- monoclinic Bi2FeMoO7 (space group Cc, monoclinic): r²SCAN+rVV10 calculated density 7.80 g/cm³, energy relative to competing phases 74 meV per atom, E_coh 4.93 eV atom⁻¹
- orthorhombic K4LiTi5F20 (space group Cmmm, orthorhombic): r²SCAN+U ΔHf -3.50 eV atom⁻¹
- Mn3Ni (space group P63/mmc): DFT-r2SCAN stabilisation energy of spiral magnetic order with respect to the lowest-energy collinear order 0.0 meV per magnetic atom, spin-spiral turn angle between the closest neighbors that turn, measured from collinear alignment 0.00 degrees, spin-spiral rotation angle per unit length 0 ° per nm
- monoclinic LuGaO (space group Pc, monoclinic): DFT-r2SCAN calculated density 9.18 g/cm³, energy relative to competing phases 80 meV per atom, E_coh 5.62 eV atom⁻¹, density of states at the Fermi level 0.14 per eV per atom
- Li8Mn3Si4O15 (space group P21): r²SCAN+U net magnetic moment μ 0.00 Bohr magnetons per atom
- orthorhombic CdFe2Te4 (space group Pmn21, orthorhombic): DFT-r2SCAN cell volume per atom 31.4 Å3/atom
- (210) cubic Ca4TiAs4 surface (space group P-43n, cubic): DFT-r2SCAN (remark: may be polar) γ_surf 0.87 J m⁻²
- tetragonal dicalcium silicide (space group P4/n, tetragonal): r²SCAN+rVV10 net magnetic moment μ 0.00 Bohr magnetons per atom
- trigonal LiZn2ScS4 (space group P-3m1, trigonal): DFT-r2SCAN bulk modulus 63 GPa
- hexagonal VCo3Pd2 (space group P-62m, hexagonal), double counting: fixed, bands: pbesol, kelvin: 600: PBEsol+DMFT at 600 K with a fixed double counting spectral weight on magnetic ions normalised to the total at the poorer edge of the DMFT energy gap, assigned 0 if there is no gap or a broad band sets it 0.00 %
- NiAs-type iron(II) oxide: r²SCAN+rVV10 largest atomic magnetic moment 3.43 μ_B, μ_0M_s 0.00 T, lowest energy among non-FM spin configurations, referenced to FM -115 meV per magnetic atom; vs measured: FeO (Fm-3m): ordered moment 4.03 μB (for Fe, for the composition Fe₀.₉₉O, at 8 K, by neutron diffraction, on a powder)
- hexagonal ScBrCl (space group P63mc, hexagonal): r²SCAN+rVV10 (remark: the magnetic order is undecided) net magnetic moment μ 0.00 Bohr magnetons per atom
- monoclinic Ba2SiSb6 (space group C2/m, monoclinic): DFT-r2SCAN cell volume per atom 35.5 Å3/atom
- monoclinic Ca3LaZrNb3O12 (space group Pc, monoclinic): DFT-r2SCAN net magnetic moment μ 0.00 Bohr magnetons per atom
- (101) orthorhombic TaPtCu surface (space group Pnma, orthorhombic): DFT-r2SCAN workfunction 4.34 eV
- orthorhombic CuHf2O5 (space group P212121, orthorhombic): DFT-r2SCAN calculated band gap Eg 1.58 eV
- orthorhombic LuZrMnB6 (space group Pbam, orthorhombic): DFT-r2SCAN cell volume per atom 9.5 Å3/atom
- akimotoite (magnesium metasilicate) (space group R-3, rhombohedral): DD-r²SCANH DD-r2SCANH minimum direct gap minus fundamental gap 0.10 eV
- monoclinic V3As2Se3 (space group Cm, monoclinic): r²SCAN+rVV10 cell volume per atom 18.6 Å3/atom
- (110) tetragonal Na4CdOF4 surface (space group P4/nmm, tetragonal): DFT-r2SCAN γ_surf 0.46 J m⁻²
- orthorhombic Al2GeSb2 (space group Pmm2, orthorhombic): r²SCAN+rVV10 calculated band gap Eg 0.00 eV
- orthorhombic Sn2WO4 (space group Pbam, orthorhombic): r²SCAN+rVV10 net magnetic moment μ 0.00 Bohr magnetons per atom
- trigonal YMnScGaO6 (space group P31m, trigonal): DFT-r2SCAN cell volume per atom 11.6 Å3/atom
- hexagonal Hf2ZrNi9 (space group P63/mmc, hexagonal): DFT-r2SCAN energy relative to competing phases 14 meV per atom, E_coh 5.49 eV atom⁻¹, density of states at the Fermi level 0.26 per eV per atom
- MnNiP (space group P-62m): DFT-r2SCAN calculated density 6.79 g/cm³, energy relative to competing phases -55 meV per atom, E_coh 4.39 eV atom⁻¹, density of states at the Fermi level 0.26 per eV per atom
- HfMn2H2 (space group I-4): DFT-r2SCAN cell volume per atom 10.7 Å3/atom
- Cr2GeTe3 (space group P63/mmc): r²SCAN+rVV10 calculated density 6.42 g/cm³, energy relative to competing phases 151 meV per atom, E_coh 3.41 eV atom⁻¹, density of states at the Fermi level 0.27 per eV per atom
- monoclinic GdCu2O4 (space group C2/c, monoclinic): r²SCAN+U (remark: not an altermagnet, but too close in energy to one to be ranked) current spin polarization along the optimal direction 0.00 %, largest altermagnetic band splitting 0.00 eV, average altermagnetic (AM) splitting of opposite-spin bands 0.000 eV
- Ca3YAlTi3O12 (space group Pc), (010) surface: DFT-r2SCAN γ_surf 1.34 J m⁻²
- Ba2Mg3O5 (space group Pmmn): PET-MAD, harmonic, on a structure that the potential relaxed and DFT didn't frequency of the softest zone-centre optic mode with a machine-learning interatomic potential (negative when imaginary) 47 cm-1, highest Γ-point phonon frequency without LO-TO splitting (machine-learning potential) 623 cm-1, minimum phonon frequency over cell-doubling q-points with a machine-learned interatomic potential (negative values denote imaginary frequencies) 25 cm-1, MLIP minimum phonon frequency ω_min (negative if imaginary, otherwise 0) 0 cm-1, maximum phonon frequency (machine-learning potential) 623 cm-1, mean phonon frequency ⟨ω⟩ (MLIP) 311 cm-1
- (114) tetragonal FePt2Cu surface (space group I4/mmm, tetragonal): DFT-r2SCAN γ_surf 2.16 J m⁻²
- rhombohedral InSnTe (space group R-3m, rhombohedral): DFT-r2SCAN cell volume per atom 37.1 Å3/atom